Computed values

## C18H14N2S4 (space group P21/c)
mTASK results
electron effective mass: 3.32 m_e

## CoPdZrSi2 (space group F222)
DFT (r2SCAN) results
lattice parameter a: 5.390 Å
length of lattice vector b: 9.984 Å
unit-cell parameter c: 16.16 Å
density: 7.164 g/cm3
average nearest-neighbor distance: 2.397 Å

## TaNiCo4 (space group F-43m)
DFT (r2SCAN) results
remark: doubtful
mean atomic volume: 12 Å³/atom

## scheelite-type LuVO4 (space group I41/a)
DFT (r2SCAN) results
mean atomic volume: 11 Å³/atom
lab value: LuVO4 (I41/amd): volume 12.80 Å³/atom (298 K, diffraction)

## NbOBrI2 (space group C2/m), pressurized to 2 GPa
vdW-DF-cx results
mean atomic volume: 26 Å³/atom

## Hf5ZrRh4 (space group P4/mmm)
rSCAN results
DOS near E_F (about ±0.2 eV): 0.729 states/eV per atom

## Fe2Pt7 (space group P-31m), uniaxially strained by +1.5% along [0001], zero transverse strain
BEEF-vdW results
DOS near E_F (about ±0.2 eV): 0.892 states/eV per atom
spin polarization near the Fermi level: -27.92 %
largest on-site spin moment: 3.121 Bohr magnetons

## Sn2SiGe5C2 (space group Cm), +2% isotropic strain within the (001) plane
DFT (LDA) results
theoretical electronic band gap: 0.0 eV

## TaNbAl6 (space group Cmmm)
DFT (r2SCAN) results
DOS near E_F (about ±0.4 eV): 0.150 states/eV per atom

## C8H2Cl4O4 (space group C2/m), pressurized to 6 GPa
rVV10 results
mean atomic volume: 12 Å³/atom

## BaSrAu2Sn (space group Cm)
PET-MAD-S 1.6 (machine-learned potential) results
polycrystalline shear wave velocity: 1.407 km s⁻¹
elastic Debye temperature θ_D: 153.2 K

## Zn4SSe3 (space group Amm2), ε_[010] = -1%, uniaxial
PET-OMat-S (machine-learned potential) results
mean atomic volume: 23 Å³/atom

## HfMn3Mg8 (space group P3m1)
DFT (PBEsol) results
magnetic moment: 0.8 Bohr magnetons per atom

## Al7N5P2 (space group R3m)
PET-OMat-S (machine-learned potential) results
elastic stiffness constant C44: 71.23 GPa
Voigt-Reuss-Hill Poisson ratio ν_VRH: 0.262
theoretical Vickers hardness (H_v, empirical model): 11.53 GPa
longitudinal sound speed in the polycrystalline material: 8.971 km s⁻¹
polycrystalline shear wave velocity: 5.098 km s⁻¹
elastic Debye temperature θ_D: 718.5 K

## Cu2CdSnSe3Te (space group Ama2)
PET-OMAD-S (machine-learned potential) results
bulk modulus B: 55 GPa

## Pt4In3Ge (space group I4/mmm)
hybrid DFT (HSE06) results
mean atomic volume: 17 Å³/atom